Calculated properties

formula; symmetry; experiment; method; volume [Å³/atom]
MnSn2SbTe5; Cmc21, No. 36; -; r2SCAN+rVV10; 31.1
NiSiAsO; P4/nmm, No. 129; -; r²SCAN; 13.7
Y2Si9B36C; Cm, No. 8; -; r²SCAN; 10.1
CsCuPuSe3; Cmcm, No. 63; -; r2SCAN+rVV10; 28.8
SmFeGe2O7; P21/c, No. 14; volume = 12.37 Å³/atom (300 K, diffraction); r2SCAN+U; 12.4
RbMgVBr6; C2, No. 5; -; r2SCAN+U+rVV10; 32.9
Ca2Ir5Ga4; Fmmm, No. 69; -; r²SCAN; 18.3
Y4PSeS2; P2/m; -; r²SCAN; 22.3
Pb5Bi2Te8; P-3m1, No. 164; -; r2SCAN+rVV10; 34.4
Ba2Ca2Bi2S; I4/mmm; -; r2SCAN+rVV10; 36.0
ordered Ag3Ga0.5Al0.5; R-3, No. 148; -; r²SCAN; 17.5
LaAg4Zn; F-43m, No. 216; -; r²SCAN; 20.4
CsIF4; I4/mcm, No. 140; -; r²SCAN; 23.9
Mg4In4Sn5; I4/m, No. 87; -; r²SCAN; 24.6
Na6GeI8; Fm-3m, No. 225; -; r2SCAN+rVV10; 34.1
germanium(II) oxide; I4/m, No. 87; -; r2SCAN+rVV10; 17.0
LaAu6Al4; P-6m2, No. 187; -; r²SCAN; 18.4
C12H11BrN2O; P-1; -; r2SCAN+rVV10; 10.1
KBaInBr6; P-31c, No. 163; -; r2SCAN+rVV10; 37.0
Sc3Rh4Cu; R-3m, No. 166; -; r²SCAN; 15.4
RbCa2ReN4; Pmn21, No. 31; -; r²SCAN; 18.1
Ag12Zn3Sn; P4/mmm, No. 123; -; r²SCAN; 17.1
V4NiGa; Cmmm, No. 65; -; r²SCAN; 12.8
Ca3Pt2P4; C2/m, No. 12; -; r²SCAN; 19.4